MoBr₆ (R3̄, rhombohedral), at 4 GPa; r2SCAN+rVV10 (remark: without LO-TO splitting); top zone-centre optical mode 249 1/cm
Ir₄NiSi₂ (R3̄m, rhombohedral), biaxially strained by +3% in the (0001) plane; r2SCAN (remark: without LO-TO splitting); top zone-centre optical mode 390 1/cm
BaCu₂Sn₂ (C2/m, monoclinic); r2SCAN (remark: without LO-TO splitting); top zone-centre optical mode 204 1/cm
thortveitite (Sc₂Si₂O₇), biaxially strained by -2.4% in the (001) plane; PBEsol (remark: without LO-TO splitting); top zone-centre optical mode 1160 1/cm
Hg₅SSeTe₃ (R3m, rhombohedral), uniaxially strained by +1% along [0001]; PBEsol (remark: without LO-TO splitting); top zone-centre optical mode 239 1/cm
LiAgSe (Cmme); PET-OMat-S+D3(BJ) (machine-learned potential) (remark: without LO-TO splitting); top zone-centre optical mode 389 1/cm
CsRb₂Au₃Br₆ (C2/m, monoclinic), with the lattice vectors of CsK₂Au₃Br₆; r2SCAN (remark: without LO-TO splitting); top zone-centre optical mode 251 1/cm
CaAu₂GeS₄ (I222, orthorhombic), with the lattice vectors of CaAg₂GeS₄; PET-OMat-S (machine-learned potential) (remark: without LO-TO splitting); top zone-centre optical mode 355 1/cm
Ta₃Cr (P4/mmm, tetragonal); HISS (remark: without LO-TO splitting); top zone-centre optical mode 290 1/cm
MgCd2AsClI2 (Pm), on the lattice of MgZn2AsClI2; PBEsol (remark: without LO-TO splitting); top zone-centre optical mode 331 1/cm
CsHF (C2/m), at 4.5 GPa; SOGGA (remark: without LO-TO splitting); top zone-centre optical mode 3844 1/cm
AgAl (Pnma); PET-OMat-S (machine-learned potential) (remark: without LO-TO splitting); top zone-centre optical mode 324 1/cm
LaAuSi (I4̄m2, tetragonal); PBEsol (remark: without LO-TO splitting); top zone-centre optical mode 370 1/cm
Cs₂AgSbCl₆ double perovskite; r2SCAN (remark: without LO-TO splitting); top zone-centre optical mode 271 1/cm; vs expt.: highest zone-centre phonon = 288 cm⁻¹ (powder, Raman)
Ba₂SnSbO₆ (Fm3̄m, cubic); PBEsol (remark: without LO-TO splitting); top zone-centre optical mode 512 1/cm
Au2Ag2Al (I4/mmm); PET-MAD-S 1.6 (machine-learned potential) (remark: without LO-TO splitting); top zone-centre optical mode 259 1/cm
PdNi2Al (P4/mmm), at 5 GPa; HSE06 (remark: without LO-TO splitting); top zone-centre optical mode 310 1/cm
K₂NaRhF₆ (Fm3̄m, cubic); PBEsol (remark: without LO-TO splitting); top zone-centre optical mode 564 1/cm
TiSe₂I₂ (C2/m, monoclinic), with the lattice vectors of ZrSe₂I₂; r2SCAN+D3(BJ) (remark: without LO-TO splitting); top zone-centre optical mode 336 1/cm
Pt₃Si (Pm3̄m, cubic); r2SCAN (remark: without LO-TO splitting); top zone-centre optical mode 196 1/cm
ScYO3 (R-3); r2SCAN (remark: without LO-TO splitting); top zone-centre optical mode 620 1/cm
CuSb₂ (Pnnm, orthorhombic); PBEsol (remark: without LO-TO splitting); top zone-centre optical mode 201 1/cm
Ru₅Pt₃ (Amm2, orthorhombic); MACE-MPA-0 (machine-learned potential) (remark: without LO-TO splitting); top zone-centre optical mode 221 1/cm
monoclinic LaNbO₄, +1.6% uniaxial deformation along [001], cell otherwise fixed; r2SCAN (remark: without LO-TO splitting); top zone-centre optical mode 800 1/cm; vs expt.: LaNbO4 (C2/c): highest zone-centre phonon = 803 cm⁻¹ (at room temperature, by Raman spectroscopy, on a polycrystal)
KLiTe (P6₃/mmc, hexagonal); LDA (remark: without LO-TO splitting); top zone-centre optical mode 354 1/cm
Pt₂RhAl (P4/mmm, tetragonal); r2SCAN (remark: without LO-TO splitting); top zone-centre optical mode 239 1/cm
Rb₃YCl₆ (R3̄, rhombohedral), with the lattice vectors of Rb₃YBr₆; PET-MAD-S 1.6 (machine-learned potential) (remark: without LO-TO splitting); top zone-centre optical mode 244 1/cm
CaPdAg₄ (F4̄3m, cubic), biaxially strained by -0.5% in the (111) plane; r2SCAN (remark: without LO-TO splitting); top zone-centre optical mode 259 1/cm
HfTa2Nb2 (C2/m), on the lattice of TiTa2Nb2; PBEsol (remark: without LO-TO splitting); top zone-centre optical mode 172 1/cm
CdZnPb₂Sb₄ (I4̄, tetragonal); r2SCAN (remark: without LO-TO splitting); top zone-centre optical mode 183 1/cm
SnS₂ (Fd3̄m, cubic), sheared by +3.6% between the [001] and [110] axes; r2SCAN (remark: without LO-TO splitting); top zone-centre optical mode 326 1/cm; vs expt.: unstrained SnS2 (P-3m1): highest zone-centre phonon = 339 cm⁻¹ (single crystal, room-temperature far-infrared reflectivity)
HfPdCuIn (F-43m); PET-OMAD-S (machine-learned potential) (remark: without LO-TO splitting); top zone-centre optical mode 160 1/cm